{"compound": "Zr2TaMoC4", "space_group": "C2/m", "method": "r2SCAN", "unit cell dimension a [Å]": 10.70, "unit-cell parameter b [Å]": 3.211, "c-axis lattice parameter [Å]": 5.568, "ρ [g/cm^3]": 8.939, "average nearest-neighbor distance [Å]": 2.250, "angle β between the conventional lattice vectors a and c [degrees]": 99.90}
{"compound": "triclinic In2GaAl3P2N4", "space_group": "P1, No. 1", "system": "+3.6% biaxial strain in the (001) plane", "method": "PBEsol", "calculated VBM–CBM gap [eV]": 0.86}
{"compound": "Hg3AsSe4I", "system": "sheet, +2% biaxial strain in its plane", "method": "RPBE", "remark": "doubtful", "EA [eV]": 3.81}
{"compound": "rhombohedral KLiNb2O6", "space_group": "R3m, No. 160", "system": "R3m order with 70% unlike pairs", "method": "WC", "remark": "doubtful: it includes the strain energy of another functional's geometry", "energy per atom referenced to the R3 atomic arrangement [meV/atom]": 228.9}
{"compound": "orthorhombic InAlPAs", "space_group": "Pmm2, No. 25", "system": "-3% biaxial strain in the (001) plane", "method": "SevenNet-l3i5 (machine-learned potential)", "volume per atom [Å³ per atom]": 24.1}
{"compound": "cubic PdFe", "space_group": "Pm-3m, No. 221", "method": "r2SCAN", "remark": "not the ground state", "formation energy per atom [eV/atom]": -0.02}
{"compound": "Pb4Sn3Se7", "space_group": "R3m", "method": "r2SCAN", "remark": "doubtful: it includes the strain energy of another functional's geometry", "ΔE relative to the R-3m ordered structure (43% unlike pairs) [meV/atom]": -0.850}
{"compound": "rhombohedral MoNiSi4", "space_group": "R-3m, No. 166", "method": "LDA", "remark": "doubtful", "DOS near EF (about ±0.2 eV) [states/eV per atom]": 0.266}
{"compound": "TlSe-type InGaTe2", "method": "LDA", "ΔE (vs. P3m1 phase) [meV/atom]": 23.27}
{"compound": "L12 Fe3Ga", "system": "-2.4% uniaxial strain along [001]", "method": "WC", "volume per atom [Å³ per atom]": 11.8, "lab value": "unstrained Fe3Ga (Pm-3m): volume 12.67 Å³/atom (diffraction)"}
{"compound": "Pb3NAs", "space_group": "Pnma", "method": "PBEsol", "ρ [g/cm^3]": 10.07, "average nearest-neighbor distance [Å]": 2.601, "unit cell dimension a [Å]": 7.023, "unit-cell parameter b [Å]": 10.36, "c-axis lattice parameter [Å]": 6.442, "average distance from the Pb site to its 2 nearest neighbors [Å]": 2.548}
{"compound": "orthorhombic Ti4Si3Ge", "space_group": "Fmmm, No. 69", "method": "r2SCAN", "formation energy per atom [eV/atom]": -0.50}
{"compound": "hexagonal Ni6GeSi2", "space_group": "P-62m, No. 189", "method": "r2SCAN", "DOS near EF (about ±0.2 eV) [states/eV per atom]": 0.395}
{"compound": "CsCl-type AuZn", "method": "PBEsol", "remark": "without LO-TO splitting", "highest optical phonon frequency at Γ [cm-1]": 143}
{"compound": "orthorhombic SiO2", "space_group": "Cmce, No. 64", "system": "+1.5% uniaxial strain along [010]", "method": "PBEsol", "longest O–X distance (X = first-shell neighbor) [Å]": 1.617, "mean transverse normal strain [%]": -0.146}
{"compound": "FeCo2Pt3Ni2", "space_group": "P4mm", "method": "PBEsol", "volume per atom [Å³ per atom]": 12.5}
{"compound": "PbO", "system": "2D form, on the lattice of SnO", "method": "HSE06", "VBM depth below vacuum [eV]": 5.59}
{"compound": "tetragonal Sr2ZrPbO6", "space_group": "I4/m, No. 87", "method": "SevenNet-0 (machine-learned potential)", "ΔE (vs. Amm2 phase) [meV/atom]": -50.22}
{"compound": "wurtzite GaAs", "space_group": "P63mc, No. 186", "method": "PBE", "G_Hill [GPa]": 39.90, "VRH-averaged elastic modulus E [GPa]": 98.00, "energy relative to zinc blende [meV/atom]": 11.31, "lab value": "GaAs (F-43m): shear modulus 48.7 GPa, Young's modulus 116 GPa"}
{"compound": "monoclinic Hf2Si2SO7", "space_group": "Cm, No. 8", "method": "MACE-MPA-0 (machine-learned potential)", "formation energy per atom [eV/atom]": -2.95}
{"compound": "LiZnSb", "space_group": "P4/nmm", "method": "LDA", "calculated VBM–CBM gap [eV]": 0.00}
{"compound": "hexagonal Gd2SSe2", "space_group": "P-6m2, No. 187", "method": "MACE-MPA-0 (machine-learned potential)", "formation energy per atom [eV/atom]": -1.76}
{"compound": "trigonal Mo2Se3Te", "space_group": "P3m1, No. 156", "system": "-1.5% biaxial strain in the (0001) plane", "method": "LDA (VWN)", "reciprocal of the direction-averaged inverse hole effective mass [m0]": 1.505}
{"compound": "Ti3V3Tl2C2", "space_group": "P-4m2", "method": "PET-OMat-S (machine-learned potential)", "remark": "without LO-TO splitting", "highest optical phonon frequency at Γ [cm-1]": 684}
{"compound": "CdPb5O6", "system": "2D form, -0.5% uniaxial strain in its plane, at right angles to a shortest lattice vector", "method": "PBEsol", "EA [eV]": 2.28}
{"compound": "orthorhombic CsRbAl2BrCl5", "space_group": "Imm2, No. 44", "method": "HSE06@PBE", "calculated Eg^dir [eV]": 2.886}
{"compound": "WMoSe4", "space_group": "P-3m1", "system": "at 3 GPa", "method": "LDA", "electron band mass [m0]": 0.49}
{"compound": "ZnTe", "space_group": "F-43m", "method": "r2SCAN", "bulk modulus K [GPa]": 50, "lab value": "bulk modulus 51 GPa (cubic ZnS type, mean cation polyhedral modulus, equals crystal's by symmetry)"}
{"compound": "hexagonal TaSe2", "space_group": "P63/mmc, No. 194", "system": "on the lattice of TaS2", "method": "PBE+D3(BJ)", "average nearest-neighbor distance [Å]": 2.552, "average distance from the Se site to its 3 nearest neighbors [Å]": 2.552}
{"compound": "orthorhombic CrTaO4", "space_group": "Cmcm, No. 63", "method": "SevenNet-0 (machine-learned potential)", "remark": "without LO-TO splitting", "highest optical phonon frequency at Γ [cm-1]": 923}
{"compound": "hexagonal WMoS4", "space_group": "P-6m2, No. 187", "system": "-2.4% uniaxial strain along [11-20]", "method": "PBE+D3(BJ)", "calculated VBM–CBM gap [eV]": 0.82, "lab value": "unstrained WMoS4 (alloy, P63/mmc): band gap 1.4 eV (photoluminescence at ambient conditions)"}
{"compound": "GaAl2N3", "space_group": "P-3m1", "system": "+3.6% biaxial strain in the (10-10) plane", "method": "HSE06@PBE", "calculated Eg^dir [eV]": 4.650, "lab value": "GaAl2N3 (alloy, P63mc): band gap 4.87 eV (film, optical transmittance and reflectance)"}